PBE0@PBE predicts that Ge3SiO8 in R-3 has a calculated smallest direct gap of 4.045 eV. PBE+D3(BJ) predicts that WMoSe4 in Pmmn (-0.5% uniaxial strain along [010]) has a calculated smallest direct gap of 1.062 eV. Measurements on unstrained WMoSe4 (alloy, P63/mmc) find a smallest direct gap of 1.6 eV (80 K, reflectance).